{"formula": "cubic ScZrOs2", "sg": "Fm-3m, No. 225", "case": "(311) surface plane", "xc": "the study of adsorption in HSE06+D4 (starting from r2SCAN's structures)", "E_ads of CO (HSE06+D4) [eV]": -3.45}
{"formula": "cubic Pa15MoN16", "sg": "Im-3m, No. 229", "xc": "r2SCAN", "ΔE_f [eV/atom]": -1.7}
{"formula": "monoclinic Ga2Si2O7", "sg": "C2/c, No. 15", "xc": "r2SCAN", "mass per unit volume [g/cm3]": 4.21, "decomposition energy (negative if stable) [meV atom⁻¹]": 27, "crystal binding energy relative to isolated atoms [eV/atom]": 5.74}
{"formula": "hexagonal Sc3SiN2", "sg": "P63/mmc, No. 194", "case": "face: (0 0 1)", "xc": "a learned potential, on slabs that it relaxed and DFT didn't", "Wulff-averaged surface energy from slabs optimized by a machine learning interatomic potential without DFT relaxation [J m-2]": 1.90, "Wulff area fraction of the main facet family from slabs relaxed with a machine-learning potential but not with DFT [%]": 53, "Wulff shape flatness (MLIP-relaxed slabs, no DFT relaxation)": 1, "Wulff shape elongation (MLIP-relaxed slabs, no DFT relaxation)": 1.5, "sphericity of the equilibrium crystal shape from slabs relaxed with a machine-learning potential rather than DFT": 0.92, "A({001})/A_total in the Wulff construction (slabs relaxed by MLIP only, not DFT) [%]": 4}
{"formula": "orthorhombic CaAg2", "sg": "Imma, No. 74", "case": "(011) surface plane", "xc": "the study of adsorption in BEEF-vdW (on RPBE's structures)", "Bayesian error estimate σ for the adsorption energy of oxygen (BEEF-vdW) [eV]": 0.39, "BEEF-vdW uncertainty in the adsorption energy of OOH [eV]": 0.40, "σ_BEEF-vdW(ΔE_ads(O) − ΔE_ads(OOH)) [eV]": 0.25}
{"formula": "monoclinic Zn16Ga7BO16N8", "sg": "Pm, No. 6", "xc": "B3LYP", "average volume per atom [Å^3/atom]": 12}
{"formula": "HfTiO4", "sg": "P21212", "xc": "r2SCAN", "static k value": 62, "measured": "HfTiO4 (alloy, Pbcn): static permittivity = 33 (293 K, dielectric measurement at 1 kHz)"}
{"formula": "orthorhombic Rb2C2O4", "sg": "Pbam, No. 55", "xc": "HSE06", "theoretical bandgap energy [eV]": 4.7}
{"formula": "Bi15ScZr8O40", "sg": "P1", "xc": "evGW0", "theoretical bandgap energy [eV]": 3.5}
{"formula": "Cu3POSe3", "sg": "Cm", "xc": "the study of doping limits (r2SCAN, against HSE06's band edges)", "CBM energy minus n-type Fermi-level pinning energy [eV]": 1.21}
{"formula": "K2RuO4", "sg": "Pnma", "xc": "HSE06", "theoretical bandgap energy [eV]": 2.7}
{"formula": "hexagonal ScPtSn", "sg": "P-62c, No. 190", "xc": "r2SCAN", "shear modulus G [GPa]": 61, "Young's modulus (Y) [GPa]": 158}
{"formula": "tetragonal CdInAlS4", "sg": "I-4, No. 82", "xc": "r2SCAN+rVV10", "average volume per atom [Å^3/atom]": 24}
{"formula": "RbRu2S2", "sg": "I4/mmm", "case": "(001) surface", "xc": "r2SCAN", "surface energy σ [J m-2]": 0.4}
{"formula": "ZrH2As2O6", "sg": "P-3m1", "xc": "r2SCAN+D4", "average volume per atom [Å^3/atom]": 13}
{"formula": "Ti2GaC MAX phase", "case": "dilute limit of As doping", "xc": "r2SCAN", "solution energy of As on the C site [eV]": 0.65, "C-site substitutional solution enthalpy of As at solute saturation [eV]": 2.45, "As_C defect relaxation volume ΔV_rel [Å³]": 13.9}